r2SCAN gives the neutral Ge vacancy (V_Ge) (site 1 of 4) in ordered Si0.5Ge0.5 in R3 (48-site supercell) (remark: doubtful) a net spin magnetic moment per cell of 0.500 μB and a maximum atom-resolved spin moment of 0.055 μB.
BEEF-vdW predicts that the (100) surface of Zr2MoN3 in C2/m (5.7 Å film) (remark: doubtful: it includes the strain energy of another functional's geometry) has a γ_surf of 2.18 J/m2.
M08-HX gives Sr substituting for K (6-fold site) in K3NO3 in I4cm (16.7% Sr) (remark: doubtful) a calculated largest spacing between adjacent energy levels near the Fermi level of 2.087 eV.
r2SCAN gives the (11-20) surface of CuHfNS in R-3m (3.6 Å film) a conduction band minimum below the vacuum level of 4.24 eV.
r²SCAN+D3(BJ) gives Br substituting for S (site 3 of 3) in MgLa3AlS7 in P63 (1 in 14) (remark: doubtful) a net spin magnetic moment per cell of 0.000 μB and a maximum atom-resolved spin moment of 0.000 μB.
MGGAC predicts that the (100) surface of BeCN2 in I-4m2 (5.9 Å film) has a calculated minimum direct band gap of 5.460 eV.
r²SCAN+D3(BJ)-ATM gives Ta incorporated on the Nb sublattice (Ta_Nb) in Sc3NbO in R-3m (site fraction 1/7) a density of states within about 0.4 eV of the Fermi energy of 1.039 states/eV per atom.
HSE06 gives P incorporated on the N sublattice (P_N) (site 3 of 4) in Ta2Nb5N7 in P-6m2 (doped with 14.3% phosphorus) a calculated E_gap (HOMO-LUMO) of 0.000 eV.
HSE06 gives a (11-20) film of Pt7Ni2 (about 7 Å thick ({211} on the underlying cubic axes), with Ir for the outermost Pt) a magnetization M of 0.50 μB per atom.
PBE0 gives LuCuPbSe3 in Cmcm a calculated largest spacing between adjacent energy levels near the Fermi level of 2.630 eV and a calculated E_gap (HOMO-LUMO) of 2.630 eV.
HISS predicts that SrZn3 in Pmmn has a calculated band gap of 0.00 eV.
PBEsol gives the (010) face of CoNiSi2 in Pmc2_1 (film thickness 11.5 Å) a calculated band gap of 0.00 eV.
MN12-SX predicts that Ag substituting for Mg in MgTa2O6 in P42/mnm (1 in 4) (remark: doubtful: a hybrid seldom loses a moment, so this one has probably kept a false state from its start) has a calculated largest spacing between adjacent energy levels near the Fermi level of 2.585 eV, a calculated E_gap (HOMO-LUMO) of 0.000 eV, a net spin magnetic moment per cell of 0.000 μB and a maximum atom-resolved spin moment of 0.000 μB. As measured, MgTa2O6 (P42/mnm) has an optical gap of 4.28 eV (at an unstated temperature, from the absorption edge in transmission, on a single crystal).
BEEF-vdW gives Ni incorporated on the Al sublattice (Ni_Al) in Y3ZnAl2 in P4/mmm (site fraction 1/8) a ΔE_sub of 0.38 eV.
HSE06 gives the (110) face of half-Heusler ThRhSb (film thickness 4.7 Å) an E_vac − E_VBM of 3.77 eV.
WC gives the (100) face of RuRh8 in I4/mmm (film thickness 16.0 Å) (remark: doubtful: it includes the strain energy of another functional's geometry) a γ_surf of 2.95 J/m2.
r2SCAN gives Fr3Cu3Sb2 in R-3m an effective mass of electrons of 0.36 m_0.
HSE06 predicts that Bi substituting for Hf in HfNi2Si2 in I4/mmm (1 in 5) has a ΔE_sub of 4.41 eV.
TM predicts that Sn incorporated on the Sb sublattice (Sn_Sb) in SrMn2Sb2 in P-3m1 (site fraction 1/12) (remark: doubtful) has a net spin magnetic moment per cell of 0.190 μB and a maximum atom-resolved spin moment of 4.042 μB.
TM predicts that Sn incorporated on the Ta sublattice (Sn_Ta) (site 2 of 3) in Ta6Mo in I4/mmm (site fraction 1/30) has a density of states within about 0.4 eV of the Fermi energy of 1.051 states/eV per atom.
r2SCAN predicts that Sb incorporated on the Bi sublattice (Sb_Bi) in Zr2BiAs in P6_3/mmc (site fraction 1/8) has a cell length a of 3.964 Å, a c-axis length of 13.55 Å, an average nearest-neighbor distance at the 6-coordinate dopant site of 2.985 Å and a per-atom volume change ΔV/V_0 of -0.390 %.
OFR2 predicts that a neutral Sn vacancy in RaAg2SnS4 in I222 (32-atom cell) (remark: doubtful: the moment doesn't fit the electron count, so bands are partly filled on this k-mesh) has a net spin magnetic moment per cell of 2.163 μB and a maximum atom-resolved spin moment of 0.269 μB.
PET-OMat-S (machine-learned potential) predicts that the (001) surface of Ti2NbPt3 in Imma (5.9 Å film) has a γ_surf of 2.19 J/m2.
MACE-MPA-0 (machine-learned potential) predicts that the neutral Rh vacancy (V_Rh) in Rh4Zn2SnSi in P4/mmm (32-atom simulation cell, with respect to the elemental phases) has a formation enthalpy of 1.23 eV.